Calculated properties

Crystal  Space group  Case  Theory  Remark  Result  observed
LuRu2Si2  I4/mmm  -  LAK  -  density of states within about 0.2 eV of the Fermi energy 0.468 states/eV per atom  -
alpha-KHF₂  No. 140  -  HSE06@PBE  -  computed E_gap 9.4 eV  -
ZrNiGe half-Heusler  -  -  PBE  -  electron effective mass 0.68 m₀  -
B2 CaCd  No. 221  -  PBEsol  -  cell volume per atom 27 Å³/atom  -
SnSi₃  No. 156  -2% biaxial strain in the (0001) plane  PBEsol  -  θ_D from the mean sound velocity 376.5 K  -
wurtzite AlN  No. 186  +1% biaxial strain in the (0001) plane, other dimensions held  PBE+D4  -  E(ε) − E(0) 3.183 meV atom⁻¹; ⟨σ_∥⟩ (tension positive) 5.021 GPa  -
TiMoC  No. 160  -  PBEsol  -  cell volume per atom 12 Å³/atom  -
Cu₂ZnO₃  No. 164  -  PBE  -  density of states within about 0.2 eV of the Fermi energy 0.686 states/eV per atom  -
NiAs-type SnCu  -  +1.2% biaxial strain in the (0001) plane  PBEsol  -  ρλ figure of merit for basal-plane transport 8.494 10⁻¹⁶ Ω m²; (ρλ)_c 10.28 10⁻¹⁶ Ω m²; E(ε) − E(0) 3.108 meV atom⁻¹; ⟨σ_∥⟩ (tension positive) 2.274 GPa  -
B2 RhAl  -  -  RPBE  -  cell volume per atom 14 Å³/atom  -
hcp Ag  P63/mmc  +1% biaxial strain in the (0001) plane  GFN1-xTB (tight binding)  -  E(ε) − E(0) 1.409 meV atom⁻¹; ⟨σ_∥⟩ (tension positive) 1.231 GPa  -
HfNiGe  No. 216  -  WC  -  cell volume per atom 16 Å³/atom  -
InAl2P3  I-4m2  -  PBEsol  -  cell volume per atom 22 Å³/atom  -
WCu  No. 129  -  PBEsol  without LO-TO splitting  highest-frequency Γ mode without LO–TO splitting 225 cm^-1  -
InTe-II  -  -  PBEsol  -  cell volume per atom 29 Å³/atom  volume = 29.22 Å³/atom (diffraction)
rocksalt MgSe  -  +3% uniaxial strain along [110], other dimensions held  RPBE+D3+SOC  -  electron effective mass 0.30 m₀  -
Ir₃Rh  No. 187  -  PBE  -  computed E_gap 0.0 eV  -
MoSi2-type Ti₂Pd  No. 139  -  revPBE  -  cell volume per atom 16 Å³/atom  volume = 16.00 Å³/atom (diffraction)
BeZn₂S₂Se  No. 156  -  GW (G0W0 from LDA)  -  computed E_gap 2.9 eV  -
RhPtAl₂  No. 123  -  PBEsol  -  density of states within about 0.2 eV of the Fermi energy 0.403 states/eV per atom; Fermi-surface average of v_F 6.117 10⁵ m/s; elastic tensor component C11 216.3 GPa; elastic tensor component C12 236.2 GPa; elastic tensor component C13 158.8 GPa; elastic tensor component C33 331.3 GPa  -
B19 WIr  -  +0.75% biaxial strain in the (001) plane  PBE  -  density of states within about 0.2 eV of the Fermi energy 0.627 states/eV per atom; Fermi-surface average of v_F 5.699 10⁵ m/s; E(ε) − E(0) 3.543 meV atom⁻¹; ⟨σ_∥⟩ (tension positive) 5.032 GPa  -
β-Mg₃As₂  -  -  LDA  -  elastic tensor component C33 97.03 GPa; elastic tensor component C44 28.22 GPa; polycrystalline Poisson's ratio ν (Hill average) 0.306; longitudinal sound speed in the polycrystalline material 5.120 km/s; polycrystalline shear wave velocity 2.707 km/s; θ_D from the mean sound velocity 328.6 K  -
wurtzite CdTe  -  -  PBEsol  -  cell volume per atom 34 Å³/atom  CdTe (F-43m): volume = 34.01 Å³/atom (diffraction)
Mo  No. 229  -  WC  -  density of states within about 0.4 eV of the Fermi energy 0.650 states/eV per atom  -